{"formula": "LaYGa2O6 (lanthanum yttrium gallium oxide)", "sg": "P4/mmm", "case": "keeping the LaYAl2O6 lattice", "xc": "PBE", "elastic constant C33 [GPa]": 452.2, "elastic constant C44 [GPa]": 116.6}
{"formula": "Pb2RbAsBr2", "sg": "P-6m2", "xc": "rev-vdW-DF2", "elastic constant C33 [GPa]": 55.48, "elastic constant C44 [GPa]": 18.06, "Poisson's ratio (Hill average)": 0.305, "longitudinal speed of sound in a polycrystal [km/s]": 2.750, "transverse speed of sound in a polycrystal [km/s]": 1.456, "elastic Debye temperature [K]": 148.6}
{"formula": "InAl3Sb4 (indium aluminum antimonide)", "sg": "P-4m2", "xc": "LDA", "elastic constant C33 [GPa]": 77.97, "elastic constant C44 [GPa]": 35.39}
{"formula": "In2GaAlO6", "sg": "R3", "xc": "PBE", "elastic constant C33 [GPa]": 276.3, "elastic constant C44 [GPa]": 67.56, "hole mass (harmonic mean over directions) [m_e]": 1.925}
{"formula": "1T-stannic selenide", "sg": "P-3m1", "xc": "LDA", "elastic constant C33 [GPa]": 42.39, "elastic constant C44 [GPa]": 15.63}
{"formula": "NbN (niobium(III) nitride)", "sg": "I4_1md", "expt.": "NbN (hexagonal epsilon-NbN, P63/mmc): Poisson's ratio 0.272 (ceramic, 300 K, ultrasonic interferometry), longitudinal speed of sound 8.77 km/s (ceramic, 300 K, ultrasonic interferometry), transverse speed of sound 4.91 km/s (ceramic, 300 K, ultrasonic interferometry); NbN (phase not stated): Debye temperature 309 K", "xc": "r2SCAN", "elastic constant C33 [GPa]": 646.0, "elastic constant C44 [GPa]": 221.0, "Poisson's ratio (Hill average)": 0.203, "longitudinal speed of sound in a polycrystal [km/s]": 8.975, "transverse speed of sound in a polycrystal [km/s]": 5.476, "elastic Debye temperature [K]": 812.9}
{"formula": "intermetallic HgZn", "sg": "P4/mmm", "xc": "LDA", "elastic constant C33 [GPa]": 156.8, "elastic constant C44 [GPa]": 16.27, "Poisson's ratio (Hill average)": 0.450, "longitudinal speed of sound in a polycrystal [km/s]": 2.674, "transverse speed of sound in a polycrystal [km/s]": 0.808, "elastic Debye temperature [K]": 104.6}
{"formula": "ZrSSe", "sg": "P3m1", "xc": "PBE+D3(BJ)", "elastic constant C33 [GPa]": 46.81, "elastic constant C44 [GPa]": 13.39}
{"formula": "ZnO (zinc monoxide)", "expt.": "C33 218 GPa (zincite, single crystal, 298 K), C44 42.5 GPa (at room temperature, on a single crystal)", "xc": "PBE+D3(BJ)", "elastic constant C33 [GPa]": 206.3, "elastic constant C44 [GPa]": 34.26}
{"formula": "AgAuSn", "sg": "I4/mmm", "xc": "PBEsol", "elastic constant C33 [GPa]": 130.5, "elastic constant C44 [GPa]": 28.30, "Poisson's ratio (Hill average)": 0.385, "longitudinal speed of sound in a polycrystal [km/s]": 3.336, "transverse speed of sound in a polycrystal [km/s]": 1.444, "elastic Debye temperature [K]": 179.7}
{"formula": "Ga4P2AsSb", "sg": "P-42m", "xc": "PBEsol", "elastic constant C33 [GPa]": 111.4, "elastic constant C44 [GPa]": 53.35, "Poisson's ratio (Hill average)": 0.247, "Vickers hardness (empirical estimate) [GPa]": 6.501, "longitudinal speed of sound in a polycrystal [km/s]": 5.102, "transverse speed of sound in a polycrystal [km/s]": 2.959}
{"formula": "intermetallic MoSn2", "sg": "P6_222", "xc": "PBEsol", "elastic constant C33 [GPa]": 276.4, "elastic constant C44 [GPa]": 74.13, "Poisson's ratio (Hill average)": 0.257, "longitudinal speed of sound in a polycrystal [km/s]": 5.045, "transverse speed of sound in a polycrystal [km/s]": 2.887, "elastic Debye temperature [K]": 357.1}
{"formula": "TaSiC2", "sg": "P3m1", "xc": "PBEsol", "elastic constant C33 [GPa]": 410.5, "elastic constant C44 [GPa]": 47.03, "Poisson's ratio (Hill average)": 0.321, "longitudinal speed of sound in a polycrystal [km/s]": 6.420, "transverse speed of sound in a polycrystal [km/s]": 3.298, "elastic Debye temperature [K]": 479.1}
{"formula": "Mg2PI", "sg": "R3m", "case": "on the lattice of Mg2PBr", "xc": "PBE+D3(BJ)", "elastic constant C33 [GPa]": 61.83, "elastic constant C44 [GPa]": 8.85}
{"formula": "Sc2PI3", "sg": "P4/mmm", "xc": "BLYP", "elastic constant C33 [GPa]": 112.5, "elastic constant C44 [GPa]": 15.49, "Poisson's ratio (Hill average)": 0.256, "longitudinal speed of sound in a polycrystal [km/s]": 4.158, "transverse speed of sound in a polycrystal [km/s]": 2.381, "elastic Debye temperature [K]": 248.2}
{"formula": "In3ScO6 (indium scandium oxide)", "sg": "R3", "xc": "PBE", "elastic constant C33 [GPa]": 211.4, "elastic constant C44 [GPa]": 61.10, "Poisson's ratio (Hill average)": 0.322, "longitudinal speed of sound in a polycrystal [km/s]": 6.225, "transverse speed of sound in a polycrystal [km/s]": 3.191, "elastic Debye temperature [K]": 453.1}